Calculated properties

[PBE] ordered ZnS0.6Se0.4 (R3m), -1.5% biaxial strain in the (10-10) plane: atomic volume = 21 Å³ per atom
[MACE-MPA-0 (machine-learned potential)] In6P5As (Cm): atomic volume = 27 Å³ per atom
[PET-OMat-S (machine-learned potential)] Bi2Co2NbSc (R3m): atomic volume = 19 Å³ per atom
[WC] zinc-blende scandium nitride: atomic volume = 14 Å³ per atom; vs experimental value: ScN (Fm-3m): volume = 11.46 Å³/atom (diffraction)
[PBE] ordered In0.5Ga0.25Al0.25Sb (P3m1): atomic volume = 33 Å³ per atom
[PBE] ordered Ge0.5Si0.5O2 (I-4m2): atomic volume = 10 Å³ per atom
[GFN1-xTB (tight binding)] carbon (R-3), at 2.5 GPa: atomic volume = 5 Å³ per atom; vs experimental value: C (Fd-3m) at ambient pressure: volume = 5.67 Å³/atom (diffraction)
[revPBE] Li2VNbO6 (R3): atomic volume = 11 Å³ per atom
[PET-MAD-S 1.6 (machine-learned potential)] TaNbN2 (P3m1): atomic volume = 13 Å³ per atom
[vdW-DF-C09] NbVC (P3m1): atomic volume = 12 Å³ per atom
[r²SCAN] ordered W0.5Mo0.5N (P-6m2): atomic volume = 10 Å³ per atom
[r²SCAN+SOC] B2 InLa: atomic volume = 31 Å³ per atom
[r²SCAN] B1 lithium chloride, at 4.5 GPa: atomic volume = 15 Å³ per atom; vs experimental value: LiCl (Fm-3m) at ambient pressure: volume = 17.00 Å³/atom (diffraction)
[PBEsol] magnesium metavanadate (C2/m), +0.8% uniaxial strain along [100]: atomic volume = 13 Å³ per atom; vs experimental value: unstrained MgV2O6 (C2/m): volume = 11.28 Å³/atom (diffraction)
[PBEsol] ordered Cd0.5Zn0.5S0.75Se0.25 (P3m1), +0.5% uniaxial strain along [0001]: atomic volume = 23 Å³ per atom
[PBE] GeSiC2 (P-4m2), -1.5% biaxial strain in the (001) plane: atomic volume = 11 Å³ per atom
[PBEsol] NiPdSi4Ti2 (Pm): atomic volume = 14 Å³ per atom
[PET-OMAD-S (machine-learned potential)] WMoO6 (Cmm2): atomic volume = 14 Å³ per atom
[SevenNet-l3i5 (machine-learned potential)] GaInO3 (R3c): atomic volume = 12 Å³ per atom; vs experimental value: GaInO3 (P63/mmc): volume = 11.42 Å³/atom (diffraction)
[vdW-DF-C09] H2NiO2 (P-3m1): atomic volume = 7 Å³ per atom; vs experimental value: volume = 7.80 Å³/atom (293 K, diffraction)
[LDA] fcc tantalum: atomic volume = 18 Å³ per atom; vs experimental value: Ta (P-421m): volume = 18.34 Å³/atom (diffraction)
[PET-OMAD-S (machine-learned potential)] rock-salt potassium bromide (Fm-3m): atomic volume = 35 Å³ per atom; vs experimental value: volume = 35.94 Å³/atom (diffraction)
[PBEsol] NbO6SnSr2 (P4/mmm): atomic volume = 13 Å³ per atom
[PBEsol] AlNi6Pd (P4/mmm), +0.8% biaxial strain in the (001) plane: atomic volume = 11 Å³ per atom